* GaTe, sheet: PBEsol+SOC calculated minimum direct energy gap 1.704 eV
* Cs<sub>2</sub>SBr<sub>3</sub>I<sub>3</sub> in R3m, #160: DFT (PBE) directional harmonic mean hole mass ⟨1/m<sub>h</sub>*⟩⁻¹ 0.945 m_e
* In<sub>4</sub>Te<sub>2</sub>SeS in P3m1, #156, ε<sub>biax</sub> = -1.5% in the (0001) plane: PBE+D3(BJ) strain perpendicular to the (0001) plane 1.004 %
* 4H-carborundum, at 7.5 gigapascals: r2SCAN meta-GGA calculated minimum direct energy gap 3.811 eV; vs measured: SiC (3C, F-43m) at ambient pressure: smallest direct gap = 6.0 eV (298 K)
* hexagonal WO3 in P6/mmm: DFT (PBE) K<sub>0</sub> 178 GPa; vs measured: WO3 (P21/c): bulk modulus = 27 GPa
* rock-salt lanthanum monophosphide: r2SCAN meta-GGA volume 28.0 Å³ per atom; vs measured: volume = 27.34 Å³/atom (diffraction)
* ZnSnPAs in I2<sub>1</sub>2<sub>1</sub>2<sub>1</sub>, #24, ε<sub>biax</sub> = +1% in the (001) plane: DFT (PBE) unit cell dimension a 5.858 Å, b-axis lattice constant 5.888 Å, unit cell dimension c 11.59 Å, theoretical density 4.820 g/cm³, mean NN distance 2.479 Å, shortest center-to-vertex distance in the As coordination polyhedron 2.503 Å
* NbW<sub>5</sub> in Cmmm, #65, at 3 gigapascals: r2SCAN meta-GGA density of states within about 0.2 eV of the Fermi energy 0.387 states/eV per atom